First-principles data

zinc-blende GaSb in F-43m by AM05 → frequency of the q = 0 transverse optical mode 218 1/cm [experiment: zone-centre TO phonon = 224 cm⁻¹ (Raman)]
tetragonal AgGaS2 by PBE → volume 22 Å³/atom [experiment: volume = 21.30 Å³/atom (diffraction)]
spinel CdCr2Se4 in Fd-3m by LAK → longitudinal velocity of sound 4.44 km s⁻¹, S-wave velocity V_S 2.30 km s⁻¹, Θ_D 264 K [experiment: Debye temperature = 237 K (polycrystal, calorimetric, low-temperature heat capacity)]
L10 FePt in P4/mmm by vdW-DF2 → ΔE_f -0.2 eV atom⁻¹ [experiment: formation enthalpy = -45.9 kJ/mol (give or take 0.02)]
antifluorite Li2Se in Fm-3m by HSE06 → ΔE_f -1.4 eV atom⁻¹ [experiment: formation enthalpy = -420 kJ/mol (298 K, thermochemical tables)]
rock salt CdO by HSE06 → a-axis length 4.706 angstrom [experiment: a = 4.7 Å]
AgBiP2Se6 in R-3 by r²SCAN0 → computed band gap 3.1 eV [experiment: band gap = 1.44 eV (single crystal, optical transmission)]
HgIn2S4 in Fd-3m, on the r2SCAN structure by DD-RSH-CAM with spin-orbit coupling → computed band gap 1.7 eV [experiment: band gap = 1.64 eV (300 K, optical transmission)]